formula, symmetry, system, observed, theory, result
orthorhombic OsB2, Pmmn, -1% biaxial strain in the (001) plane, "unstrained OsB2 (Pmmn): electron–phonon coupling constant 0.5 (by McMillan's formula, inverted McMillan formula)", r²SCAN, electron-phonon coupling constant λ 0.452; electrons' mean free path at 300 K 7.615 nm
Sc3B4, Immm, -, -, r²SCAN, phonon-limited resistivity at 300 K 34 μΩ cm
CdHgSSe, Pmm2, -, -, evGW@r2SCAN, calculated smallest direct gap 0.640 eV
V2Fe3Al, P4/mmm, -, -, r2SCAN+rVV10, volume 12 Å³ per atom